Computed values

tetragonal Ta5WMo4 (space group #123) by EAM (force field) -> C44 102.6 GPa, polycrystalline Poisson's ratio ν (Hill average) 0.322, longitudinal acoustic velocity (polycrystalline average) 4.836 km s⁻¹, polycrystalline shear wave velocity 2.479 km s⁻¹, elastic Debye temperature θD 323.2 K
monoclinic C16H6S6 (space group #15), 2 GPa by r2SCAN+D3(BJ) -> atomic volume 11 Å³/atom; vs measured: C16H6S6 (C2/c) at ambient pressure: volume 12.73 Å³/atom (160 K, diffraction)